{"compound": "rhombohedral FeIr2Zn", "space_group": "R-3m, rhombohedral", "system": "up-up-down-down spin configuration", "method": "AM05", "net magnetic moment [μB/atom]": 0.00}
{"compound": "tetragonal TaCo5Zn4", "space_group": "P4/mmm, tetragonal", "system": "in the TaPd5Zn4 lattice", "method": "r²SCAN", "mean distance to the nearest neighbour [Å]": 2.668, "mean distance from the Co site to its 12 nearest neighbours [Å]": 2.738}
{"compound": "Sc5Co4In", "space_group": "P4/mmm", "method": "r²SCAN", "shear modulus (Hill average) [GPa]": 59.70, "Young's modulus (Hill average) [GPa]": 147.2, "elastic constant C11 [GPa]": 183.9, "elastic constant C12 [GPa]": 35.93, "elastic constant C13 [GPa]": 60.02, "elastic constant C33 [GPa]": 147.6}
{"compound": "tetragonal Te", "space_group": "P41, tetragonal", "expt.": "Te (P3121): band gap 0.34 eV (300 K)", "method": "PBEsol+D3", "calculated band gap [eV]": 0.17}
{"compound": "triclinic Ga5NPAs3", "space_group": "P1, triclinic", "system": "P1 configuration, 45% heteroatomic pairs", "method": "PET-OMat-S (machine-learned potential)", "bulk modulus [GPa]": 72}
{"compound": "trigonal UBi2O6", "space_group": "P-3m1, trigonal", "system": "ε_biax = +0.5% in the (0001) plane", "method": "PBEsol", "volume [Å³/atom]": 13.8}
{"compound": "cubic NbCoPtAl", "space_group": "F-43m, cubic", "method": "r²SCAN", "volume [Å³/atom]": 14.8}
{"compound": "trigonal RbMgIrCl6", "space_group": "P312, trigonal", "method": "HSE06", "calculated smallest direct gap [eV]": 3.935, "median energy of the optical transitions [eV]": 10.74}
{"compound": "hexagonal Ni5Si", "space_group": "P-62m, hexagonal", "method": "PET-OMat-S (machine-learned potential)", "remark": "without LO-TO splitting", "highest zone-center phonon frequency [cm-1]": 326}
{"compound": "monoclinic C3H6CrN2O6", "space_group": "P21/m, monoclinic", "system": "ε_biax = -2.25% in the (001) plane", "method": "r2SCAN+rVV10", "remark": "doubtful", "hole mass (harmonic mean over directions) [m_e]": 4.535}
{"compound": "tetragonal YCoGa5", "space_group": "P4/mmm, tetragonal", "method": "r2SCAN+rVV10", "density of states within about 0.2 eV of the Fermi level [states/eV per atom]": 0.245}
{"compound": "orthorhombic Cd2MnPN4", "space_group": "Fmm2, orthorhombic", "method": "PBEsol", "volume [Å³/atom]": 12.2}
{"compound": "trigonal Co2Pd7", "space_group": "P-31m, trigonal", "method": "MACE-MPA-0 (machine-learned potential)", "remark": "without LO-TO splitting", "highest zone-center phonon frequency [cm-1]": 214}
{"compound": "FePt2Ga", "space_group": "I4/mmm", "method": "vdW-DF-C09", "density of states within about 0.2 eV of the Fermi level [states/eV per atom]": 0.845, "mean Fermi velocity [10⁵ m/s]": 2.877, "spin polarisation near the Fermi level [%]": -71.48, "largest spin moment on one atom [μB]": 2.840}
{"compound": "Cu2AlGaO4", "space_group": "R-3m", "method": "HSE12s", "mean electron effective mass [m_e]": 0.56}
{"compound": "Ca2In6Cd", "space_group": "P-3m1", "method": "r²SCAN", "remark": "without LO-TO splitting", "highest zone-center phonon frequency [cm-1]": 164}
{"compound": "orthorhombic Zr3Ti3C2N4", "space_group": "Pmm2, orthorhombic", "system": "+1.2% strain applied along the [010] axis", "method": "r²SCAN", "longest distance from N to its first shell of neighbours [Å]": 2.295, "mean transverse strain [%]": -0.227}
{"compound": "SrCa3Pt2Pd", "space_group": "R3m", "system": "R3m order with 25% unlike pairs", "method": "HISS", "remark": "doubtful: it includes the strain energy of another functional's geometry", "energy relative to the R3m order with 50% unlike pairs [meV/atom]": 4.985}
{"compound": "CuAu-type CuInS2", "expt.": "CuInS2 (I-42d): bulk modulus 75 GPa", "method": "WC", "bulk modulus [GPa]": 77}
{"compound": "monoclinic Ca4HfPtO8", "space_group": "P2/m, monoclinic", "method": "HSE06", "calculated smallest direct gap [eV]": 3.225, "median energy of the optical transitions [eV]": 10.10}
{"compound": "monoclinic C8H4N2O2", "space_group": "P21/c, monoclinic", "method": "GW (G₀W₀@r2SCAN)", "calculated band gap [eV]": 5.73}
{"compound": "Sn8GePb7", "space_group": "P-4", "system": "-0.8% biaxial strain in the (110) plane", "method": "r²SCAN", "lattice constant c [Å]": 13.28, "density [g/cm³]": 6.935, "mean distance to the nearest neighbour [Å]": 2.840, "shortest distance from Pb to its first shell of neighbours [Å]": 2.772, "longest distance from Pb to its first shell of neighbours [Å]": 2.973, "strain normal to the (110) plane [%]": 0.657}
{"compound": "VSn3S7Se", "space_group": "P3m1", "system": "-2% biaxial strain in the (0001) plane", "method": "rVV10", "lattice constant a [Å]": 3.613, "lattice constant c [Å]": 23.61, "density [g/cm³]": 4.419, "mean distance to the nearest neighbour [Å]": 2.565, "shortest distance from Sn to its first shell of neighbours [Å]": 2.585, "longest distance from Sn to its first shell of neighbours [Å]": 2.699}
{"compound": "rhombohedral ordered Mg0.5Zn0.5Se", "space_group": "R3m, rhombohedral", "system": "ε_biax = +1.6% in the (10-10) plane", "method": "HSE06", "calculated smallest direct gap [eV]": 2.520, "hole mass (harmonic mean over directions) [m_e]": 0.422, "energy relative to the unstrained cell [meV/atom]": 3.621, "mean in-plane stress, positive in tension [GPa]": 1.451}